r²SCAN gives NiFeTiO5 (space group Amm2) (remark: doubtful: it includes the strain energy of another functional's geometry) an E_f of -1.96 eV atom⁻¹. HSE06@PBE gives tetragonal K₂SrH₂Br₂ (space group P4/mmm) (pressurized to 4 GPa) a computed Eg^dir of 3.881 eV. PBEsol gives Zr3Si3N8 (space group R3) a calculated density of 4.784 g cm⁻³, an average distance from each atom to its closest neighbor of 1.809 Å, a lattice parameter a of 9.185 Å, a lattice constant c of 6.699 Å and an average Zr-site bond length (4 nearest neighbors) of 2.101 Å. PBEsol gives monoclinic Mg₅Zn₂O₇ (space group C2/m) (ε = +4.5% along [010], all other strain components zero) a mh* (harmonic average over directions) of 2.157 m_e, an E_strain of 13.86 meV atom⁻¹ and a uniaxial stress (tension positive) of 9.518 GPa. AM05 predicts that trigonal Mg₄SSe₂Te (space group P3m1) has a mh* (harmonic average over directions) of 0.516 m_e. Experiment gives RbI (Fm-3m) a density of 3.55 g/cm³ (NaCl type) and a = 7.341 Å (rock-salt). PBEsol predicts that NaCl-type rubidium iodide has a calculated density of 3.627 g cm⁻³, an average distance from each atom to its closest neighbor of 3.650 Å, a lattice parameter a of 7.300 Å and an average I-site bond length (6 nearest neighbors) of 3.650 Å. PET-OMat-S (machine-learned potential) predicts that monoclinic GeSn₂N₄ (space group P2₁/m) (remark: without LO-TO splitting) has a top zone-centre optical mode of 807 1/cm. LDA gives ZrSnTe (space group P4/nmm) a mean density of states in a window of roughly ±0.2 eV centred on EF of 0.263 states/eV per atom, a G_VRH of 64.77 GPa, a VRH Young's modulus of 159.1 GPa, a C11 of 164.6 GPa, a C12 of 75.19 GPa and a C13 of 51.50 GPa. SevenNet-l3i5 (machine-learned potential) gives Ge3Si3N8 (space group C2) a θD from elastic constants of 764.1 K. PBE gives TiTaNi4 (space group F-43m) a total magnetic moment per atom of 0.11 μB per atom. SevenNet-0 (machine-learned potential) gives monoclinic Cd₇HgS₈ (space group Cm) a volume of 26.4 Å3/atom. r²SCAN+rVV10 predicts that simple cubic elemental bismuth (space group Pm-3m) (pressurized to 2 GPa) has a mean density of states in a window of roughly ±0.2 eV centred on EF of 0.507 states/eV per atom and an average Fermi velocity of 18.23 10⁵ m/s. PBEsol gives hexagonal Ni₂SnBi (space group P-6m2) (keeping the Cu₂SnBi lattice) a mean density of states in a window of roughly ±0.2 eV centred on EF of 0.620 states/eV per atom, a direction-averaged Drude plasma frequency of 5.743 eV, an intraband plasma frequency ωp (E ∥ ab) of 6.366 eV, an ωp ∥ c of 4.232 eV, a product of resistivity and electron mean free path, averaged over directions of 10.10 10⁻¹⁶ Ω m² and a basal-plane ρλ of 8.289 10⁻¹⁶ Ω m². PBE gives cubic Ga₄PN₃ (space group P-43m) (remark: without LO-TO splitting) a top zone-centre optical mode of 534 1/cm. PET-OMat-S (machine-learned potential) predicts that Zr4Nb2C3N3 (space group P3m1) has a G_VRH of 149.7 GPa, a VRH Young's modulus of 373.0 GPa and an E_rel (reference: P-3m1 ordering, 33% unlike pairs) of 1.564 meV atom⁻¹. rev-vdW-DF2 predicts that MoPF (space group P-6m2) has a computed E_gap of 0.00 eV. SevenNet-0 (machine-learned potential) predicts that cubic LaYTi₂S₆ (space group Fm-3m) has an E_f of -1.45 eV atom⁻¹. PBE gives Hf2Zr3Se10 (space group R-3m) a calculated density of 7.043 g cm⁻³, an average distance from each atom to its closest neighbor of 2.684 Å, a lattice parameter a of 5.021 Å, a lattice constant c of 46.01 Å and an average Se-site bond length (4 nearest neighbors) of 2.865 Å. PET-OMat-S (machine-learned potential) predicts that orthorhombic Ti₂GaAl (space group Cmmm) (ε = +1.5% along [010], all other strain components zero) has an E_strain of 1.960 meV atom⁻¹ and a uniaxial stress (tension positive) of 2.603 GPa. PBE+D3(BJ) predicts that rhombohedral Al₂NP (space group R3m) (ε_biax = -1.5% in the (0001) plane) has an E_strain of 4.552 meV atom⁻¹ and a direction-averaged in-plane stress σip (positive for tension) of -3.288 GPa. LDA predicts that rhombohedral TiInO₃ (space group R3c) has a lowest ω_opt(Γ) (< 0 if imaginary) of 35.78 1/cm. MACE-MPA-0 (machine-learned potential) predicts that SnSi5C6 (space group P3m1) has a lowest ω_opt(Γ) (< 0 if imaginary) of 82.72 1/cm. Experiment gives Ba2NaOsO6 (Fm-3m) a volume of 14.23 Å³/atom (diffraction). r²SCAN gives cubic Ba₂NaOsO₆ (space group Fm-3m) a volume of 14.2 Å3/atom. PET-MAD-S 1.6 (machine-learned potential) gives orthorhombic W₃MoGeSi₇ (space group Pmm2) a lowest ω_opt(Γ) (< 0 if imaginary) of 128.6 1/cm.